GaP (R-3m); GGA-PBE; atomic volume 21.0 Å3/atom; vs lab value: GaP (F-43m): volume 20.24 Å³/atom (diffraction)
In3P2As (Cm, #8), Cm configuration, 44% heteroatomic pairs; r²SCAN; formation energy -0.37 eV atom⁻¹
Ca3VO4 (Pm-3m, #221); LDA+U; total magnetic moment per atom 0.00 μB/atom
EuZn2CSe (P3m1, #156), -3% (0001) biaxial strain, out-of-plane dimension fixed; GGA-PBE (remark: doubtful); density of states within about 0.2 eV of the Fermi energy 0.334 states/eV per atom; degree of spin polarisation around EF 96.46 %
TiSSe (P3m1, #156), fixed HfSSe cell; PBE+D3(BJ); compression modulus 14 GPa
Hf2MoMnAl2 (Amm2, #38), ε_biax = +1% in the (010) plane; GGA-PBE; longest Mo–neighbour distance in the first coordination sphere 3.076 Å; (010) out-of-plane strain -0.708 %
Ag3In3SnSb (Pm, #6), ε_biax = -2.4% in the (010) plane; r²SCAN; density of states within about 0.2 eV of the Fermi energy 0.342 states/eV per atom; total energy per atom referenced to zero strain 3.878 meV/atom; direction-averaged in-plane stress σip (positive for tension) -1.361 GPa
Y2Fe15Ga2 (R-3m, #166); GGA-PBE; a 8.385 Å; unit-cell parameter c 12.49 Å
germanium(II) telluride, freestanding sheet, in-plane strain: +1%, biaxial; PBE+SOC; electron affinity χ 3.37 eV
Sc2GeSiO7 (Cm); vdW-DF-cx; atomic volume 12.0 Å3/atom
SnZnSeTe (Pm, #6), -3% (001) biaxial strain, out-of-plane dimension fixed; PET-OMat-S (machine-learned potential); total energy per atom referenced to zero strain 10.79 meV/atom; direction-averaged in-plane stress σip (positive for tension) -2.005 GPa
ordered Ba0.5Sr0.5ZrO3 (P4/mmm, #123), ε_biax = -1.6% in the (110) plane; GGA-PBE; a 4.195 Å; unit-cell parameter c 8.275 Å; ρ_calc 5.741 g/cm³; average nearest-neighbor distance ⟨dNN⟩ 2.245 Å; minimum distance from Ba to its nearest neighbors 2.926 Å; longest Ba–neighbour distance in the first coordination sphere 3.007 Å
MoMn2Ni (R-3m); GGA-PBE; maximum spin magnetic moment on a single atom 1.240 μ_B
zirconium diantimonide (Fddd, #70), ε_biax = -0.75% in the (100) plane; r²SCAN; density of states within about 0.2 eV of the Fermi energy 0.602 states/eV per atom
ordered Sc0.75In0.25N (Cmmm, #65), uniaxial [001] strain of +2%; GLLB-SC; hole effective mass (harmonic mean over directions) 0.568 mₑ
ordered GaP0.625As0.375 (Pm, #6); DFT-LDA; electron band mass 0.07 mₑ
ordered Sn0.25Ge0.75O2 (P2, #3), uniaxial [001] strain of +2%, laterally clamped; HSE06@PBE; calculated Eg 3.03 eV
ordered CaSiS1.5Te1.5 (C2/m, #12); rev-vdW-DF2; formation energy -0.83 eV atom⁻¹
SnSi5Ge6 (P-4m2, #115); GFN1-xTB (tight binding) (remark: doubtful: the gap is so narrow that the bands may be inverted); electron band mass 0.36 mₑ
MoRu3 (P6_3/mmc, #194); GGA-PBE (remark: doubtful); density of states within about 0.2 eV of the Fermi energy 1.018 states/eV per atom
Mn2Ni5 (Immm, #71); optB88-vdW; density of states within about 0.2 eV of the Fermi energy 1.098 states/eV per atom; degree of spin polarisation around EF -44.27 %; maximum spin magnetic moment on a single atom 3.341 μ_B
MoZrN2 (P4/mmm, #123); GGA-PBEsol; atomic volume 10.8 Å3/atom
GeHf3C3Sn (P3m1, #156); GGA-PBE; formation energy 0.09 eV atom⁻¹
Cd2ZnSTe2 (Imm2), +2% biaxial strain in the (001) plane; DFT-LDA; a 4.318 Å; unit-cell edge length b 4.379 Å; unit-cell parameter c 17.57 Å; ρ_calc 5.773 g/cm³; average nearest-neighbor distance ⟨dNN⟩ 2.573 Å; minimum distance from Cd to its nearest neighbors 2.541 Å